First-principles data

We ran PBE on InAl2NAs2 in I-4m2, no. 119 (remark: without LO-TO splitting) and found that its ω_max(Γ) is 424 cm^-1.
We ran PET-MAD-S 1.6 (machine-learned potential) on B2 cobalt aluminide (biaxial ε_∥ = +2.25%, (111) plane) and found that its energy relative to the unstrained structure is 13.71 meV atom⁻¹ and its mean in-plane stress σ_∥ (positive = tensile) is 8.369 GPa.
When TaWNb2 in Fm-3m, no. 225 is calculated with PBEsol, the ΔH_f is 0.0 eV/atom.
We ran r2SCAN on TiWC in P3m1, no. 156 and found that its lowest zone-centre optic mode frequency (negative when imaginary) is 179.5 cm^-1.
We ran r2SCAN on Al2PAs in P-4m2, no. 115 and found that its theoretical energy gap is 1.6 eV.
When perovskite potassium vanadium trifluoride in Pm-3m, no. 221 is calculated with r2SCAN (remark: not the ground state), the average volume per atom is 14 Å^3/atom. In the lab, it shows a volume of 14.10 Å³/atom (diffraction).
We ran LDA on ScGaN2 in R-3m, no. 166 and found that its direction-averaged hole mass m_h (harmonic mean) is 0.648 m_0.
We ran PBEsol on Al3PN2 in Cmc2_1, no. 36 and found that its electron band mass is 0.38 m_0.
When zinc oxide in F-43m, no. 216 is calculated with PBEsol, the Poisson's ratio ν_H in the Hill approximation is 0.377, the polycrystalline P-wave velocity is 5.867 km s⁻¹, the transverse acoustic velocity v_T in polycrystalline form is 2.608 km s⁻¹ and the Θ_D (elastic) is 384.4 K. In experiments on ZnO (P63mc), the longitudinal speed of sound is 6350 m/s and the transverse speed of sound is 2.86 km/s (298 K). In experiments on ZnO (hexagonal, P63mc), the Poisson's ratio is 0.358 (polycrystal, 293 K). In experiments on ZnO (wurtzite, P63mc), the Debye temperature is 416 K (calorimetric, low-temperature limit).
When AlB2N3 in I-4m2, no. 119 (biaxial ε_∥ = -1%, (100) plane) is calculated with HSE06@PBE, the theoretical energy gap is 4.5 eV.
We ran LAK on MgSe2 in Pa-3, no. 205 (using the MgTe2 cell parameters) (remark: doubtful) and found that its direction-averaged hole mass m_h (harmonic mean) is 1.030 m_0.
When GaAlP2 in P-4m2, no. 115 is calculated with PBEsol (remark: without LO-TO splitting), the ω_max(Γ) is 434 cm^-1.
We ran rSCAN on InW3 in Fm-3m and found that its density of electronic states g(E) within roughly 0.4 eV on either side of the Fermi level is 0.736 states/eV per atom.
When zinc blende ZnS (uniaxial strain ∥ [001]: +1.5%) is calculated with Stillinger-Weber (force field), the average volume per atom is 20 Å^3/atom. As measured, unstrained ZnS (F-43m) has a volume of 19.09 Å³/atom (diffraction).
We ran PBEsol on LaSi2Ge2 in P-3m1 (on the lattice of LaAl2Ge2) and found that its room-temperature resistivity is 52 uOhm cm.
When sulvanite copper niobium sulfide in P-43m, no. 215 is calculated with PBE, the theoretical smallest direct gap is 2.067 eV.
When Ge2Si in I4_1/amd, no. 141 (biaxial ε_∥ = +1%, (001) plane) is calculated with HSE06@PBE (remark: doubtful: a single step from semilocal orbitals may not be sound here), the theoretical smallest direct gap is 0.805 eV.
When brucite-type ZnH2O2 is calculated with GW (G₀W₀@PBE), the theoretical smallest direct gap is 5.092 eV.
When Si3NbN4 in Pm-3m, no. 221 is calculated with PBEsol, the lowest zone-centre optic mode frequency (negative when imaginary) is -321.9 cm^-1.
We ran GW (G₀W₀@PBE) on 2H-SiC in P63mc and found that its theoretical smallest direct gap is 4.994 eV. Experiment gives SiC (cubic, F-43m) a smallest direct gap of 6.0 eV (300 K).
When CuAu-ordered GaAlAs2 is calculated with r2SCAN, the direction-averaged hole mass m_h (harmonic mean) is 0.197 m_0.
We ran HSE06@PBE on zinc blende boron phosphide in F-43m, no. 216 (P = 10 GPa) and found that its theoretical smallest direct gap is 4.418 eV. When BP (F-43m) is measured, the smallest direct gap is 4.25 eV (film, photo- and electroreflectance).
When magnesium germanium nitride in P3m1, no. 156 (biaxial ε_∥ = +3%, (0001) plane) is calculated with PBEsol, the c44 is 60.85 GPa, the energy relative to the unstrained structure is 19.04 meV atom⁻¹, the mean in-plane stress σ_∥ (positive = tensile) is 8.202 GPa, the Poisson's ratio ν_H in the Hill approximation is 0.253, the polycrystalline P-wave velocity is 6.967 km s⁻¹ and the transverse acoustic velocity v_T in polycrystalline form is 4.004 km s⁻¹.
When beta-magnesium silicide (uniaxial strain ∥ [001]: -1.5%) is calculated with PBEsol on HSE06 bands with spin–orbit coupling, the spherically averaged electron mobility μ_n (300 K) is 571.9 cm²/Vs, the electron mobility μ_e in the loading direction at room temperature is 367.2 cm²/Vs and the μ_n (⊥ stress, avg., 300 K) is 674.3 cm²/Vs. Measurements on unstrained Mg2Si (antifluorite, Fm-3m) find an electron mobility of 400 cm²/(V s).